Calculated properties

- O3-NaScO2 (space group R-3m): HSE calculated minimum direct band gap 6.57 eV, mass density 3.55 g/cm^3, energy relative to competing phases -186 meV/atom
- TiS3 (space group P21/m): HSE calculated minimum direct band gap 1.10 eV; vs lab value: band gap = 1.3 eV
- Li2Ce3P2O4 (space group #139): r²SCAN ΔE_f -2.57 eV per atom
- RuOsGe3 (space group Pbcn): HSE calculated minimum direct band gap 1.16 eV, calculated fundamental gap including spin–orbit effects 1.10 eV
- HfBeB (space group Pmmm): r²SCAN Fermi-level density of states 0.37 per eV per atom
- ScP3O8F2 (space group #1): r²SCAN cell volume per atom 14.0 Å3/atom
- monoclinic AlNbO4 (space group C2/m): r²SCAN cell volume per atom 11.8 Å3/atom
- V3P (space group #82): r2SCAN, from the Fermi surface mean plasma frequency 1.68 eV
- Ra3Au (space group #164): r²SCAN cell volume per atom 59.9 Å3/atom
- SrSnSe2 (space group #6): r2SCAN+rVV10 calculated minimum direct band gap 0.42 eV
- CsSbSe2 (space group #9): r²SCAN cell volume per atom 45.1 Å3/atom; vs lab value: CsSbSe2 (P21/c): volume = 35.65 Å³/atom (diffraction)
- MoTeSe (space group #62): r²SCAN mass density 6.74 g/cm^3, energy relative to competing phases 12 meV/atom, cohesive energy (E_coh) 3.99 eV per atom
- BaAl4 (space group I4/mmm): r²SCAN highest zone-centre vibrational wavenumber excluding the longitudinal-optical (LO) shift 333 1/cm, wavenumber of the softest optical phonon 76 1/cm, Ba vibrational wavenumber (in phase with its own images) 88 1/cm
- Li2PtP (space group #160): r²SCAN phonon-limited resistivity along the most conductive direction at 300 K 13.32 μΩ-cm
- AuIrTe4 (space group #164): r2SCAN+D4 ΔE_f -0.14 eV per atom
- YSc2Se3Cl3 (space group #59): r2SCAN+rVV10 vertical energy spacing from the valence band edge to the next band below 0.40 eV, minimum CB to CB+1 separation ΔE_min around the CBM 0.00 eV, minimum splitting between the top two valence bands near the VBM 0.30 eV, magnitude of the exchange splitting of the conduction band edge 0.00 eV, magnitude of the exchange splitting of the valence band edge 0.00 eV, average in-plane hole effective mass 0.43 m₀